First-principles data

ZrMn2Ni9 in P4/mmm
functional: DFT (r2SCAN)
remark: metallic, and in good metals electrons carry most of the heat
B/G ratio: 2.02
longitudinal elastic wave velocity (v_l): 5.95 km s⁻¹
transverse speed of sound: 3.25 km s⁻¹
average elastic wave velocity v_m: 3.62 km s⁻¹
Debye temperature: 474 K
κ_ph,min: 1.3 W m-1 K-1

Sn₆In₁₂Mg in R-3, #148
functional: DFT (r2SCAN)
density of states at the Fermi level with spin-orbit coupling: 0.46 per eV per atom

AgSn3Se4 in I4/mmm
functional: r2SCAN+rVV10
⟨ε_2^inter⟩ (800–2500 nm): 13

UPt₃Rb₂S₆ in Fmmm, #69
functional: DFT (r2SCAN)
m_h* along b: 5.5 m_0
effective mass of holes in the c direction: 6.4 m_0
hole effective mass along [100]: 9.0 m_0

SnGe2O6 in C2/c
functional: DFT (r2SCAN)
nearest-neighbour bond length d(Ge–O): 1.72 Å
nearest-neighbour bond length d(Sn–O): 1.98 Å

C₅H₇N₃O₄ in P-1, #2
functional: r2SCAN+rVV10
V/N: 9.2 Å³ per atom
experiment: volume = 9.92 Å³/atom (173 K, diffraction)

FrLaNb2O7 in P4/mmm
functional: DFT (r2SCAN)
in-plane (ab) electron effective mass: 0.38 m_0

Al₂La₂I in P6₃/mmc, #194
functional: r2SCAN+rVV10
energy width ΔE of the hyperbolic window: 0.13 eV
⟨ε_2^inter⟩ (800–2500 nm): 18

Sn₄Ag₄Sr₃ in Immm, #71
functional: DFT (r2SCAN)
minimum Sn–Sn interatomic distance: 2.83 Å
nearest-neighbour bond length d(Ag–Sn): 2.84 Å
nearest-neighbour bond length d(Sr–Sn): 3.38 Å

Ca₂RbBr₅ in Immm, #71
functional: r2SCAN+rVV10
energy separation between the two highest valence bands: 0.09 eV

NpPa₃K₄N₈ in R-3m, #166
functional: DFT (r2SCAN)
magnetic polarization J: 0.082 T

BiAg₅Cl₁₂ in P-1, #2
functional: r2SCAN+rVV10
E above hull: 34 meV atom⁻¹
cohesive energy (E_coh): 2.60 eV/atom
density: 4.36 g/cm³
E_form (SOC): -0.683 eV/atom